DFT results

DFT-PBE run on cubic cesium lead bromide, under uniaxial strain of -1.2% in the [110] direction finished: hole effective mass (harmonic mean over directions) = 0.180 m0, strain energy per atom = 0.285 meV atom⁻¹, uniaxial stress (tension positive) = -0.174 GPa [experimental value: unstrained CsPbBr3 (Pnma): hole mass 0.24 m_e (single crystal, angle-resolved photoelectron spectroscopy)]
SevenNet-0 (machine-learned potential) run on AgCuAl2 (space group #156) finished: average volume per atom = 15.4 A^3/atom
DFT (LDA) run on cubic BaTiO3 (space group Pm-3m), +2% biaxial strain in the (001) plane finished: computed VBM–CBM gap = 1.65 eV [experimental value: unstrained BaTiO3 (Pm-3m): band gap 3.41 eV (thermal gap from high-temperature equilibrium conductivity (above 600 C), conductivity minimum vs PO2)]
rVV10 run on GaAlNSb (space group R3m) finished: lattice parameter a = 3.202 Å, cell parameter along the c axis = 26.45 Å, density = 4.931 g/cc, average nearest-neighbor distance = 2.134 Å
DFT (LDA) run on Cr3Se4, sheet, +1% uniaxial strain along a shortest lattice vector finished: density of electronic states g(E) within roughly 0.2 eV on either side of the Fermi level = 0.472 states/eV per atom, electron spin polarization in an energy window around EF = 87.85 %, max. atomic spin moment ms = 3.833 Bohr magnetons, strain energy per atom = 0.503 meV atom⁻¹, 2D uniaxial stress σ (positive in tension) = 1.102 N/m
DFT-PBE run on GaAl2N3 (space group #71), under biaxial strain of +1% in the (001) plane (remark: without LO-TO splitting) finished: highest optical phonon frequency at Γ = 621 1/cm
DFT-PBEsol run on ZrTiSi2 (space group P21/m), -3% biaxial strain in the (100) plane finished: computed VBM–CBM gap = 0.00 eV
DFT-HSE06 run on ScInN2 (space group #123) finished: computed minimum direct energy gap = 2.132 eV